Simulation summary

PET-OMat-S (machine-learned potential) predicts that wurtzite gallium(III) nitride (+1.5% biaxial strain in the (0001) plane) has a volume of 12.0 Å³/atom. Experimentally, unstrained GaN (P63mc) has a volume of 11.52 Å³/atom (diffraction). PBE+D3(BJ) gives Cl1 Cu1 F1 H1 (R3m) (+2% biaxial strain in the (0001) plane) (remark: doubtful) a hole mass (harmonic mean over directions) of 0.876 m_e. PBE gives Ga1 In3 P4 (Cm) a shortest distance from P to its first shell of neighbours of 2.418 Å and a longest distance from P to its first shell of neighbours of 2.601 Å. PBE gives lanthanum orthoniobate (I4₁/a) (+1.5% biaxial strain in the (001) plane, other dimensions held) a mean distance to the nearest neighbour of 1.990 Å, a shortest distance from O to its first shell of neighbours of 1.880 Å and a longest distance from O to its first shell of neighbours of 1.880 Å. SevenNet-0 (machine-learned potential) predicts that Co1 Ni1 O6 Sr2 (P4/mmm) has a volume of 11.8 Å³/atom. PBE predicts that Cl2 Cs2 F4 Zr1 (P4/mmm) has a density of 3.368 g/cm³, a mean distance to the nearest neighbour of 2.560 Å, a lattice constant a of 4.441 Å and a mean distance from the Cl site to its 8 nearest neighbours of 3.175 Å. LAK predicts that O6 Pb1 Sn2 Sr1 (Amm2) has an electron effective mass of 0.27 m_e. PBEsol predicts that a sheet of ZrTiTe4 (+1.2% biaxial strain in its plane) has a mean distance to the nearest neighbour of 2.791 Å, a height between the outermost atoms of 3.564 Å, a shortest distance from Zr to its first shell of neighbours of 2.865 Å and a longest distance from Zr to its first shell of neighbours of 2.870 Å. r²SCAN gives La2Lu2N3F3 (Pm) a density of 7.655 g/cm³, a mean distance to the nearest neighbour of 2.304 Å, a lattice constant a of 6.054 Å, a lattice constant b of 3.708 Å, a lattice constant c of 7.030 Å and a β of the conventional cell of 92.34 °. PBEsol gives MoP (P63/mmc) a volume of 14.2 Å³/atom. Experimentally, MoP (P-6m2) has a volume of 14.35 Å³/atom (diffraction). r²SCAN predicts that PtAs2 (Pa-3) has a bulk modulus of 154 GPa. As measured, it has a bulk modulus of 224 GPa (cubic pyrite, powder, synchrotron X-ray diffraction in diamond anvil cell). r²SCAN predicts that Cl1 Na3 O1 (Pm3̄m) has a volume of 17.8 Å³/atom. Experimentally, Cl1 Na3 O1 (Pm-3m) has a volume of 18.18 Å³/atom (diffraction). PET-MAD-S 1.6 (machine-learned potential) gives Mo6 Ta1 (Fmmm) a lowest optical phonon at the zone centre (negative if imaginary) of 58.83 cm⁻¹. SevenNet-l3i5 (machine-learned potential) predicts that Ce3ZrO8 (P4/mmm) has a volume of 13.0 Å³/atom. MACE-MPA-0 (machine-learned potential) predicts that magnesium metatitanate (Cm) has a lowest optical phonon at the zone centre (negative if imaginary) of 20.77 cm⁻¹. rVV10 predicts that B2 AuZn (remark: without LO-TO splitting) has a highest zone-center phonon of 127 cm-1.